Computed values

AM05 predicts that 3C-silicon carbide (under biaxial strain of -1% in the (111) plane) (remark: without LO-TO splitting) has a maximum zone-center phonon frequency (no LO-TO splitting) of 810 1/cm. Measurements on unstrained SiC (3C (zinc blende), F-43m) find a highest zone-centre phonon of 797.5 cm⁻¹ (292 K, FTIR reflectance).